1. PbHf2Si3N8 [C2, monoclinic]: PET-MAD-S 1.6 (machine-learned potential) maximum zone-centre vibrational frequency of the computational cell 941.2 cm^-1
2. VNbO5 [Cm, monoclinic], tantalum atom occupying a niobium lattice site, 1 out of 4: r2SCAN+rVV10 ΔE_sub -0.6 eV
3. Ti5HfN6 [C2/m, monoclinic], (100)-oriented surface, 4.5-Å-thick slab: DFT-PBEsol work function Φ 3.4 eV
4. rutile TiO2 [P42/mnm], (001) surface, 4.5 Å film: DFT-PBE VBM depth below vacuum 5.4 eV; vs experiment: ionisation energy 7.36 eV (single crystal, (001) face, photoelectron spectroscopy)